- Zr10Ga3Bi3 [P-62m], neutral Ga-on-Zr antisite (next to 3 Bi, 2 Ga and 10 Zr), 32-atom cell, from the pure elements: PET-MAD-S 1.6 (machine-learned potential) formation enthalpy 0.50 eV
- chalcopyrite CuAlSe2: PET-OMAD-S (machine-learned potential) Hill shear modulus 26.61 GPa, Young's modulus (Voigt–Reuss–Hill average) 70.87 GPa, c11 91.69 GPa, c12 58.41 GPa, c13 60.17 GPa, c33 91.28 GPa
- cubic Ca2HgSn [Fm-3m], silver incorporated on the mercury sublattice (Ag_Hg), on 1 of 8 sublattice sites: SCAN (remark: doubtful: it includes the strain energy of another functional's geometry) energy of substitution 0.58 eV
- ZrNiGe [P4/nmm]: DFT (PBEsol) near-Fermi-level density of states (DOS, window half-width ≈ 0.4 eV) 0.597 states/eV per atom
- orthorhombic Mg4La2PtAg(010) surface [Amm2], 11.0 Å thick: HISS near-Fermi-level density of states (DOS, window half-width ≈ 0.2 eV) 0.559 states/eV per atom
- trigonal SrZnO2 [P3121]: r2SCANh calculated energy band gap 3.58 eV; vs experiment: SrZnO2 (Pnma): band gap 3.95 eV (nanostructure, optical absorption edge)
- pyrochlore Gd2Ir2O7: r2SCAN meta-GGA near-Fermi-level density of states (DOS, window half-width ≈ 0.4 eV) 0.331 states/eV per atom, spin polarisation in the vicinity of the Fermi level -27.47 %, highest spin magnetic moment among all atomic sites 6.908 μ_B
- tetragonal LaFeSn3(100) surface [I4mm], 4.7 Å thick: PBEsol+DMFT largest screened d-shell local moment in the paramagnetic phase 2.379 μ_B, max. instantaneous d moment 2.595 μ_B
- cubic CeAg2In [Fm-3m]: r2SCAN meta-GGA magnetization M 0.27 Bohr magnetons per atom
- SrCuBiSe3 [P21/m], (010) surface, 8.2 Å film: r2SCAN+SOC (remark: doubtful: it includes the strain energy of another functional's geometry) surface energy per unit area 0.46 J m⁻²
- tetragonal CrCo5As [P4/mmm], neutral arsenic-on-cobalt antisite defect (As_Co) (12-fold site), 28-atom cell, μ_i = μ_i(pure element): PET-OMat-S (machine-learned potential) formation enthalpy 0.08 eV
- KNaCdSnS4 [I-4], (100) surface, 17.4 Å film: r2SCAN+rVV10 calculated energy band gap 2.38 eV
- tetragonal TiNbAu [P4/nmm], neutral niobium-on-titanium antisite defect (Nb_Ti), 24-atom cell, μ_i = μ_i(pure element): r2SCAN+SOC (remark: doubtful: it includes the strain energy of another functional's geometry) formation enthalpy 0.50 eV
- triclinic Pt5Se3S [P1]: DFT (PBEsol) atomic volume 17.9 Å³/atom
- orthorhombic SrMgSn(100) surface [Pnma], 16.2 Å thick: r2SCAN meta-GGA CBM depth below vacuum 4.18 eV
- Y2GeO5 [C2/c], C substituting for O (site 5 of 5), 1 in 20: DD-r2SCANH calculated largest gap near E_F 4.529 eV, calculated gap between the highest occupied and lowest unoccupied levels 4.529 eV, total magnetic moment per cell 2 μ_B, highest spin magnetic moment among all atomic sites 1.061 μ_B
- tetragonal RuSn2 [I4/mcm], osmium incorporated on the ruthenium sublattice (Os_Ru), 12.5% Os doping: r2SCAN meta-GGA near-Fermi-level density of states (DOS, window half-width ≈ 0.4 eV) 0.615 states/eV per atom
- cubic Mn2CoAl [F-43m], antimony incorporated on the aluminum sublattice (Sb_Al), on 1 of 8 sublattice sites: AM05 (remark: doubtful: the moment doesn't fit the electron count, so bands are partly filled on this k-mesh) total magnetic moment per cell 55.85 μ_B, highest spin magnetic moment among all atomic sites 3.173 μ_B
- orthorhombic V6W5Mo(001) surface [Immm], 12.9 Å thick: HSE06 hybrid DFT calculated energy band gap 0.00 eV
- AuO [C2/c], (001) surface, 7.7 Å film: mBEEF workfunction 6.05 eV
- tetragonal EuHBr(100) surface [P4/nmm], 8.1 Å thick: HSE06 hybrid DFT magnetization M 2.33 Bohr magnetons per atom
- orthorhombic Y3AsS2 [Immm]: r2SCAN meta-GGA near-Fermi-level density of states (DOS, window half-width ≈ 0.2 eV) 0.365 states/eV per atom
- Mg5Zn3O8 [P2/m], neutral O vacancy (site 4 of 4), 32-atom cell, from the pure elements: MACE-MPA-0 (machine-learned potential) formation enthalpy 6.03 eV
- ZrTi2Mn [P4/mmm], (110) surface, 6.4 Å film: HSE06 hybrid DFT near-Fermi-level density of states (DOS, window half-width ≈ 0.2 eV) 0.821 states/eV per atom
- tetragonal Ca3CuN2O [P4/mmm]: DFT (PBEsol) c33 247.8 GPa, c44 45.73 GPa, isotropic Poisson ratio (VRH) 0.262, aggregate compressional wave velocity V_P 6.828 km/s, isotropic aggregate V_S 3.878 km/s, Θ_D (elastic) 525.8 K
- Pd2AuZn [P4/mmm], Cu substituting for Au, 1 in 8: r2SCAN+SOC near-Fermi-level density of states (DOS, window half-width ≈ 0.4 eV) 0.258 states/eV per atom
- tetragonal W3RuIr2(101) surface [P4/mmm], 8.0 Å thick: PET-OMat-S (machine-learned potential) surface energy per unit area 2.98 J m⁻²
- monoclinic In2Ga2BAs5 [Cm]: HSE06 hybrid DFT calculated largest gap near E_F 0.835 eV, calculated gap between the highest occupied and lowest unoccupied levels 0.835 eV
- SiSbTe3 [R-3], sheet, 2 layers: optPBE-vdW energy of cleavage 0.29 J m⁻²
- hexagonal Ta2W3C5 [P-6m2], neutral tungsten vacancy defect (Vac_W) (site 2 of 2), 40-atom cell, μ_i = μ_i(pure element): vdW-DF-cx (remark: doubtful: it includes the strain energy of another functional's geometry) formation enthalpy 6.40 eV
- rhombohedral AcIrH6 [R-3m], cerium incorporated on the actinium sublattice (Ce_Ac), on 1 of 4 sublattice sites: OFR2 total magnetic moment per cell 1 μ_B, highest spin magnetic moment among all atomic sites 0.921 μ_B
- hexagonal SrPdSb(11-20) surface [P-6m2], 4.5 Å thick: DFT (PBEsol) surface energy per unit area 0.90 J m⁻²